Simulation summary

HfMoN2 (P-3m1), +2% biaxial strain in the (11-20) plane; PBE; density of states within about 0.2 eV of the Fermi energy: 0.280 states/eV per atom; strain energy per atom: 16.80 meV atom⁻¹; average in-plane stress (σxx + σyy)/2 (tensile > 0): 12.07 GPa
Na2Ta2P3Cl3 (Amm2); PBE; density of states within about 0.2 eV of the Fermi energy: 0.390 states/eV per atom
AlB2-type TaB2 (P6/mmm, no. 191); PBE; density of states within about 0.2 eV of the Fermi energy: 0.354 states/eV per atom; mean magnitude of the group velocity on the Fermi surface: 8.461 10⁵ m/s
Heusler TiNi2Ga (Fm-3m, no. 225), in the TiNi2Al lattice; rev-vdW-DF2; density of states within about 0.2 eV of the Fermi energy: 0.855 states/eV per atom; mean magnitude of the group velocity on the Fermi surface: 2.843 10⁵ m/s; maximum local spin moment: 0.000 Bohr magnetons
LiSbS2 (Pmmm, no. 47), at a pressure of 4 GPa; PBEsol; density of states within about 0.2 eV of the Fermi energy: 0.348 states/eV per atom; mean magnitude of the group velocity on the Fermi surface: 5.410 10⁵ m/s
MnCoGe (P63/mmc, no. 194); PBEsol; density of states within about 0.2 eV of the Fermi energy: 0.800 states/eV per atom; spin polarization ratio near the Fermi energy: -12.42 %; maximum local spin moment: 2.392 Bohr magnetons [observed: ordered moment = 2.4 μB (hexagonal Ni2In-type, for Mn, NMR)]
Ni2CuSn (F-43m, no. 216); PBE; density of states within about 0.2 eV of the Fermi energy: 0.578 states/eV per atom; mean magnitude of the group velocity on the Fermi surface: 5.978 10⁵ m/s
MnFePd6 (Fm-3m, no. 225), in the MnFeNi6 lattice; PBE; density of states within about 0.2 eV of the Fermi energy: 1.182 states/eV per atom; maximum local spin moment: 3.556 Bohr magnetons
PtCuSn2 (P-3m1, no. 164), biaxially strained by +1.6% in the (0001) plane, cell otherwise fixed; PBE; density of states within about 0.2 eV of the Fermi energy: 0.402 states/eV per atom; mean magnitude of the group velocity on the Fermi surface: 8.518 10⁵ m/s
Co2GeSi (P4/mmm, no. 123), at a pressure of 8 GPa; LDA (VWN); density of states within about 0.2 eV of the Fermi energy: 0.759 states/eV per atom; mean magnitude of the group velocity on the Fermi surface: 2.777 10⁵ m/s; spin polarization ratio near the Fermi energy: 2.05 %; maximum local spin moment: 0.275 Bohr magnetons
PtNi3GeSi3 (Pm, no. 6), +4.5% shear, axes [010] and [100]; LAK; density of states within about 0.2 eV of the Fermi energy: 0.274 states/eV per atom
ZrVN2 (P4/mmm); LDA; density of states within about 0.2 eV of the Fermi energy: 0.752 states/eV per atom; mean magnitude of the group velocity on the Fermi surface: 4.324 10⁵ m/s
Ge2SbGaTe5 (P3m1, no. 156), (0001)-plane biaxial strain: +1%; WC (remark: doubtful); density of states within about 0.2 eV of the Fermi energy: 0.270 states/eV per atom
CrTaN2 (P4/mmm, no. 123); PBE; density of states within about 0.2 eV of the Fermi energy: 0.463 states/eV per atom; spin polarization ratio near the Fermi energy: 12.88 %; maximum local spin moment: 2.263 Bohr magnetons
α-Pt2Si, biaxially strained by +2.4% in the (110) plane, cell otherwise fixed; RPBE; density of states within about 0.2 eV of the Fermi energy: 0.263 states/eV per atom; mean magnitude of the group velocity on the Fermi surface: 10.27 10⁵ m/s
Lu3Pt2PdBi3 (Imm2); PBE (remark: doubtful); density of states within about 0.2 eV of the Fermi energy: 0.063 states/eV per atom